ordered Mg0.5Cd0.5Cl2 (No. 12) by PBE+D3(BJ) => mean spacing of the layers 5.820 Å
(100)-oriented YCu2Ge2 surface (No. 139), 6.0 Å film by PBE (remark: doubtful: it includes the strain energy of another functional's geometry) => surface energy 1.4 J/m2
Janus SnSSe (P3m1), sheet, 1 layer by LDA (remark: doubtful) => ionization energy 6.4 eV
(11-20)-oriented In2AlNSb2 surface (No. 156), 6.2 Å film by PBEsol => ionization energy 4.8 eV
(010)-oriented WMoC surface (No. 18), 7.8 Å film by PET-OMat-S (machine-learned potential) => surface energy 3.0 J/m2
ordered Hf2TiSi0.5Ge0.5O8 (No. 47) by MACE-MPA-0 (machine-learned potential) => elastic Debye temperature 569.4 K
Pb (Fm-3m) by PBE => Drude plasma energy (mean over directions) 8.850 eV, resistivity times mean free path, ρλ (mean over directions) 8.684 10⁻¹⁶ Ω m²; vs experimental value: plasma energy = 7.36 eV (from a Drude fit to permittivity)
CdI2-type SnSe2 by r2SCAN+D3(BJ) => hole mass (harmonic mean over directions) 0.925 m_e
Li9Bi2Sb (Immm) by PBEsol => longitudinal speed of sound in a polycrystal 3.712 km/s, transverse speed of sound in a polycrystal 2.304 km/s, elastic Debye temperature 289.0 K
BiSbSeTe2 (No. 160), ultrathin sheet, 2 layers by r2SCAN+D3(BJ) (remark: doubtful) => electron affinity 4.4 eV
CrI2Cl, ultrathin sheet by r2SCAN => ionization energy 6.4 eV
rock-salt InN (No. 225), neutral In vacancy defect, 32-atom cell, N-rich by r2SCAN (remark: doubtful: it includes the strain energy of another functional's geometry) => defect formation energy 4.6 eV
(10-10)-oriented delafossite AgInO2 surface, 3.9 Å film by PW91 => work function 5.7 eV
CoCuGaAs (No. 31), Si substituting for Ga, 1 in 8 by PBEsol => density of states within about 0.4 eV of the Fermi level 0.453 states/eV per atom
luzonite-type In0.25Ga0.75As, neutral As self-interstitial, 32-atom cell by r2SCAN => largest shift of a host atom 1.268 Å
Al2Cu (No. 164), neutral Al vacancy defect, 27-atom cell by PBE => mean outward shift of the defect site's first shell of neighbours -0.027 Å, largest shift of a host atom 0.058 Å
CoAuIn2Al2 (No. 166) by PBE => density of states within about 0.2 eV of the Fermi level 0.521 states/eV per atom
RuNiSi2 (No. 123) by PBEsol => lattice constant a 2.909 Å, lattice constant c 5.514 Å, density 7.685 g/cm³, mean distance to the nearest neighbour 2.454 Å, shortest distance between two atoms 2.431 Å
(110)-oriented TiTaRu2 surface (No. 123), 8.7 Å film by PBEsol => work function 4.7 eV
(11-20)-oriented HgZnBiBr surface (No. 156), 4.7 Å film by PBE => electron affinity 3.8 eV
(10-10)-oriented TaN surface (No. 194), 5.1 Å film by r2SCAN (remark: doubtful: it includes the strain energy of another functional's geometry) => surface energy 2.3 J/m2
YScIn2N4 (No. 166), C substituting for N (next to 3 In and 3 Sc), 1 in 16 by r2SCAN (remark: doubtful: it includes the strain energy of another functional's geometry) => substitution energy 3.5 eV
beta-NbNO by SevenNet-l3i5 (machine-learned potential) => energy of formation -1.7 eV/atom
ordered AlP0.5As0.5 (No. 31), neutral H in an interstitial position, 32-atom cell, from the pure elements by PBEsol => defect formation energy 1.9 eV